DFT results

- AlScBa₃O₆ (No. 63): DFT (PBEsol) formation energy from the elements -3.05 eV/atom
- Mg4IrPtAl2 (P-6m2), -2% biaxial strain in the (0001) plane: PET-OMAD-S (machine-learned potential) cell volume per atom 17.0 Å³/atom
- ZnSnPbS₃ (No. 107): SevenNet-0 (machine-learned potential) cell volume per atom 23.7 Å³/atom
- SiCl₂F₃I (No. 64): r²SCAN+rVV10 cell volume per atom 22.0 Å³/atom
- Mg2Fe2Ge2N (C2/m), +1.5% biaxial strain in the (010) plane, other dimensions held: DFT (r2SCAN) computed E_g 0.00 eV
- GaAu₂Mg (No. 225), +1.6% (001) biaxial strain: mBEEF cell volume per atom 16.3 Å³/atom [experiment: unstrained GaAu2Mg (P63/mmc): volume 17.91 Å³/atom (297 K, diffraction)]
- MnLa₃Mg (No. 221): r²SCAN-L formation energy from the elements 0.12 eV/atom
- SiC (P-4m2): LAK formation energy from the elements 0.64 eV/atom [experiment: SiC (phase not stated): formation enthalpy -65.3 kJ/mol (298 K)]
- Sn₂Hg₂SeTe₃ (No. 12): SCAN (remark: doubtful: it includes the strain energy of another functional's geometry) formation energy from the elements -0.16 eV/atom
- InGdS₂ (No. 166): revPBE0 (remark: doubtful: the k-points may have missed a band edge, or a crossing of bands) computed E_g 2.06 eV
- Fe₅CuSe₈ (No. 216): MVS (remark: doubtful: the run may have ended in a false, metastable or unconverged electronic or spin state) highest spin moment of any atom 2.590 Bohr magnetons
- Ni₂Ru₄Ti₂B (No. 139): DFT (PBEsol) D(E) averaged from about 0.2 eV below to about 0.2 eV above E_F 0.552 states/eV per atom, isotropic shear modulus μ (Hill approximation) 117.4 GPa, Young's modulus (Voigt–Reuss–Hill average) 305.5 GPa, C11 423.8 GPa, C12 157.5 GPa, C13 202.9 GPa
- Mn₂NbTe₆ (No. 12), +0.8% (010) biaxial strain: rVV10 D(E) averaged from about 0.2 eV below to about 0.2 eV above E_F 0.489 states/eV per atom, spin polarization near E_F -37.04 %, highest spin moment of any atom 2.626 Bohr magnetons, ΔE vs. the undeformed cell 0.706 meV per atom, avg. in-plane stress (+ = tension) 0.493 GPa
- Zn₂AuLiGe (No. 107): PET-OMat-S (machine-learned potential) minimum optical phonon frequency ω_min at the Γ point (imaginary modes negative) 68.69 1/cm
- ScInN₂ (No. 187): HSE12s computed E_g 1.31 eV
- Ru₄CuNi₂Pt (No. 99): DFT (r2SCAN) D(E) averaged from about 0.2 eV below to about 0.2 eV above E_F 1.146 states/eV per atom, isotropic shear modulus μ (Hill approximation) 116.1 GPa, Young's modulus (Voigt–Reuss–Hill average) 304.8 GPa, C11 408.8 GPa, C12 208.7 GPa, C13 226.3 GPa
- Ag2MgSiTe4 (I-4): DFT (r2SCAN) cell volume per atom 31.2 Å³/atom
- Os₂PuGe₂ (No. 139): DFT (PBEsol) density 14.66 g/cm3, average nearest-neighbor distance 2.590 angstrom, unit-cell edge length a 4.144 angstrom, cell length c 10.15 angstrom, average Ge-site bond length (5 nearest neighbors) 2.452 angstrom
- OsCs₂Cl₂Br₄ (No. 139): SevenNet-0 (machine-learned potential) C44 3.31 GPa, Poisson's ratio from the Hill-averaged bulk and shear moduli 0.361, speed of sound (longitudinal, polycrystalline) 1.565 km s⁻¹, transverse elastic wave velocity in the polycrystal 0.730 km s⁻¹, Debye temperature from elastic wave velocities 73.87 K
- SnZrCa₂O₆ (No. 6): DFT (PBEsol) formation energy from the elements -2.76 eV/atom
- NbOF₂ (No. 123): LAK computed E_g 0.00 eV
- Ti₃MgC (No. 221): MS-PBEl D(E) averaged from about 0.2 eV below to about 0.2 eV above E_F 0.567 states/eV per atom
- AgSc₂ (No. 139): MACE-MPA-0 (machine-learned potential) minimum optical phonon frequency ω_min at the Γ point (imaginary modes negative) 114.8 1/cm
- calcium orthostannate (Ca₂SnO₄) (No. 139), 16 GPa: DFT (PBEsol) isotropic shear modulus μ (Hill approximation) 84.27 GPa, Young's modulus (Voigt–Reuss–Hill average) 221.4 GPa, C12 83.23 GPa, C13 127.6 GPa, C33 365.0 GPa
- C₂H₄O₂SSe (No. 7), -3% [010] uniaxial strain: DFT (LDA) computed smallest direct gap 3.213 eV
- Al₂GaPdIr₂Hf₃ (No. 38): DFT (r2SCAN) density 12.55 g/cm3, average nearest-neighbor distance 2.650 angstrom, unit-cell edge length a 3.337 angstrom, lattice parameter b 12.51 angstrom, cell length c 7.293 angstrom, average Hf-site bond length (13 nearest neighbors) 2.983 angstrom
- BiNaRb₂ (No. 194), lattice parameters set to K₂NaBi values: DFT (PBEsol) isotropic shear modulus μ (Hill approximation) 9.17 GPa, Young's modulus (Voigt–Reuss–Hill average) 23.48 GPa, C11 31.57 GPa, C12 11.80 GPa, C13 9.59 GPa, C33 34.90 GPa
- CuIr₆Fe (No. 123): BLYP magnetization M 0.43 μ_B/atom
- Al3SbO7 (R3m), on the lattice of Al3PO7: TASK computed E_g 3.08 eV
- WCrZr₁₀ (No. 2), +0.8% (001) biaxial strain: DFT (PBEsol) cell volume per atom 20.7 Å³/atom
- chalcopyrite-type zinc germanium phosphide: DFT (r2SCAN) hole eff. mass (directional harmonic avg.) 0.233 m₀ [experiment: hole mass 0.5 m_e (chalcopyrite)]
- Bi₃PtRh₄La₂ (No. 115): DFT (PBEsol) formation energy from the elements -0.50 eV/atom